* (11$\bar{2}$0)-oriented CaHgO$_{2}$ surface (No. 166): G₀W₀@r2SCAN, with the vacuum from r2SCAN ionisation energy by G0W0 6.43 eV, electron affinity by G0W0 1.99 eV
* Zr3NbC4 (R-3m), interstitial B: r²SCAN volume that one added B atom takes up 8.6 Å³, change of the cell's net moment with one B atom added 0.00 μB
* Co$_{2}$Fe$_{3}$ (No. 166): r²SCAN formation energy -0.16 eV per atom
* (20$\bar{2}$1)-oriented B$_{2}$CeIr$_{3}$ surface (No. 191): r²SCAN surface energy 1.87 J/m²
* Lu2IrIn (P4/mmm): r²SCAN volume 21.9 Å³ per atom
* (111)-oriented L12 Ni$_{3}$Pt surface (No. 221): r²SCAN adsorption energy of H2O by r2SCAN -0.51 eV, adsorption energy of NH3 by r2SCAN -0.90 eV, adsorption energy of H2O less that of NH3 by r2SCAN 0.398 eV
* BaBi$_{2}$F$_{8}$ (No. 12): r2SCAN+rVV10 volume 14.9 Å³ per atom
* Ag$_{2}$BaTe$_{2}$ (No. 62): r²SCAN net magnetic moment 0.00 μB per atom
* tritin tetroxide (No. 14): G₀W₀@r2SCAN (with r2SCAN's spin-orbit coupling added) computed excess of the least direct gap over the band gap by G0W0 with spin-orbit coupling 0.24 eV
* AuRuTe$_{4}$ (No. 10): r²SCAN energy of the cheapest swap of two unlike atoms 1.59 eV
* Ge$_{3}$SnTe$_{4}$ (No. 160): r2SCAN+rVV10 shear modulus 24 GPa, Young's modulus 59 GPa [lab value: Ge3SnTe4 (alloy, R3m): shear modulus = 16.5 GPa (resonant ultrasound spectroscopy at room temperature), Young's modulus = 42.9 GPa (resonant ultrasound spectroscopy at room temperature)]
* Bi$_{3}$Ca$_{2}$Pd$_{5}$ (No. 36): r2SCAN+rVV10 volume 21.2 Å³ per atom
* CoMn$_{3}$Si (No. 198): r²SCAN (remark: the magnetic order is undecided) largest atomic moment 3.57 μB, magnetisation 0.64 T, size of the spin polarisation at Fermi level 26 %, lead of parallel spins over the best other order -59 meV per magnetic atom
* (130)-oriented AgBaTbTe$_{3}$ surface (No. 63): the study of adsorption in HSE06+D4 (starting from r2SCAN's structures) adsorption energy of CO by HSE06+D4 -0.63 eV
* Ca2BiScO6 (P21/c): r²SCAN density 5.56 g/cm³, energy above competing phases -24 meV/atom, cohesive energy 5.42 eV/atom
* (100)-oriented Hf$_{3}$NZr$_{6}$ surface (No. 36), slab: large: the study of adsorption in BEEF-vdW (on RPBE's structures) spread of the adsorption energy of F over BEEF-vdW's ensemble 0.25 eV